SnMo6S8 (R-3): theory against experiment

### Volume
| source | value | notes |
|---|---|---|
| PET-OMat-S (machine-learned potential) | 18.85 Å³/atom | calculated |
| PET-MAD-S 1.6 (machine-learned potential) | 18.93 Å³/atom | calculated |
| r²SCAN | 18.89 Å³/atom | calculated |
| DFT-LDA | 17.64 Å³/atom | calculated |
| r2SCAN+rVV10 | 18.48 Å³/atom | calculated |
| SevenNet-0 (machine-learned potential) | 18.96 Å³/atom | calculated |
| GFN1-xTB (tight binding) | 18.75 Å³/atom | calculated |
| GGA-PBE | 18.85 Å³/atom | calculated |
| GGA-PBEsol | 17.91 Å³/atom | calculated |
| experiment | 18.39 Å³/atom | diffraction |

### Band gap
| source | value | notes |
|---|---|---|
| r2SCAN+rVV10 | 0.00 eV | calculated |
| GGA-PBE | 0.00 eV | calculated |
| HSE | 0.00 eV | calculated |
| GFN1-xTB (tight binding) | 0.00 eV | calculated |
| DFT-LDA | 0.00 eV | calculated |
| MS2 | 0.00 eV | calculated |
| r²SCAN | 0.00 eV | calculated |
| revTPSS | 0.00 eV | calculated |
| GGA-PBEsol | 0.00 eV | calculated |
| experiment | 0 eV | a metal, no gap |

### Lattice constant c
| source | value | notes |
|---|---|---|
| GGA-PBE | 11.45 Å | calculated |
| GGA-PBEsol | 11.33 Å | calculated |
| experiment | 11.34 Å | rhombohedral, hexagonal axes |
| experiment | 11.364 Å | diffraction |
| experiment | 11.367 Å | powder, diffraction |